When NaInSnF6 (P312) (+0.5% biaxial strain in the (0001) plane) is calculated with DFT-PBEsol, the energy relative to the unstrained cell is 0.125 meV/atom and the mean in-plane stress, positive in tension is 0.221 GPa.

When La<sub>5</sub>YIn<sub>2</sub>N<sub>2</sub> (I4/mmm) is calculated with SevenNet-0 (machine-learned potential), the shear modulus (Hill average) is 23.37 GPa, the Young's modulus (Hill average) is 63.15 GPa, the elastic constant C11 is 93.58 GPa, the elastic constant C12 is 60.09 GPa, the elastic constant C13 is 51.58 GPa and the elastic constant C33 is 125.8 GPa.

When ZnIn<sub>2</sub>SnO<sub>6</sub> (R3) (-1.2% uniaxial strain along [0001]) is calculated with DFT-r2SCAN, the lowest optical phonon at the zone centre (negative if imaginary) is 117.0 cm⁻¹, the mean electronic relative permittivity is 4.370 and the long-wavelength refractive index (mean over directions) is 2.091.

We ran SCAN on PdPtSn<sub>2</sub>S<sub>8</sub> (P-1) (+3.6% biaxial strain in the (100) plane, other dimensions held) and found that its calculated smallest direct gap is 1.070 eV.

We ran DFT-r2SCAN on NbNiSi2 (P4/nmm) and found that its calculated band gap is 0.0 eV.

When Hg2AuCu (P4/mmm) is calculated with rev-vdW-DF2, the density of states within about 0.4 eV of the Fermi level is 0.305 states/eV per atom and the highest zone-centre vibration of the computed cell is 152.3 cm⁻¹.

When Sc2IrCu (Fm-3m) is calculated with HISS, the density of states within about 0.2 eV of the Fermi level is 0.391 states/eV per atom and the mean Fermi velocity is 6.213 10⁵ m/s.

We ran MACE-MPA-0 (machine-learned potential) on lead monoxide (Imm2) (+1.6% biaxial strain in the (001) plane) and found that its volume is 23 Å³/atom. Measurements on unstrained PbO (P4/nmm) find a volume of 19.64 Å³/atom (2 K, diffraction).